Calculated properties

Tl2SnS3 (No. 12) by revPBE => calculated electronic band gap 1.43 eV; vs experimental value: band gap 1.44 eV (monoclinic)
NaCeP2Se6 (P21/c), on the r2SCAN+rVV10 structure by r²SCAN+U, with Ce³⁺ and U = 5 eV => calculated electronic band gap 2.34 eV
Na2Zn3(SeO3)4 (C2/c), on the r2SCAN structure by G0W0@r²SCAN => calculated electronic band gap 6.35 eV
Pb3BiV3O12 (No. 9), on the r2SCAN structure by PBE0 => calculated electronic band gap 4.44 eV
YCd4O(BO3)3 (Cm), on the r2SCAN structure by G0W0@HSE06 => calculated electronic band gap 4.84 eV
cubic pyrochlore AgSbO3 by r²SCAN+D3 => calculated electronic band gap 1.00 eV; vs experimental value: band gap 2.3 eV (powder, spectroscopic ellipsometry)
paraelectric SbSI (No. 62), on the r2SCAN+rVV10 structure by QSGW with the vertex => calculated electronic band gap 2.54 eV; vs experimental value: optical gap 1.95 eV (paraelectric, 300 K, optical absorption edge)
MoF5 (No. 12) by SCAN => calculated electronic band gap 0.91 eV
β-pyrochlore KOs2O6 by PBE0 => calculated electronic band gap 0.00 eV; vs experimental value: band gap 0 eV (a metal, no gap)
PdSe (No. 135) by r²SCANh => calculated electronic band gap 0.86 eV; vs experimental value: PdSe (P42/m): band gap 0.2 eV (thermal gap)
RbInS2 (No. 15), on the r2SCAN+rVV10 structure by G0W0@HSE06 => calculated electronic band gap 4.17 eV
Bi2I4O13 (P212121), on the r2SCAN structure by HSE06 => calculated electronic band gap 4.46 eV
Sr2PbO4-type Cd2SnO4, on the r2SCAN structure by GLLB-SC => calculated electronic band gap 2.05 eV
wurtzite-stannite Cu2CdGeS4, on the r2SCAN structure by PBEsol-1/2 => calculated electronic band gap 1.49 eV; vs experimental value: band gap 2.05 eV (orthorhombic wurtzite-like, quoted from earlier experiment)
Mn2Mo3O8 (P63mc), on the r2SCAN+U structure by CAM-B3LYP => calculated electronic band gap 5.74 eV
Rb2CuVS4 (No. 70), on the r2SCAN+rVV10 structure by PBE0 => calculated electronic band gap 3.05 eV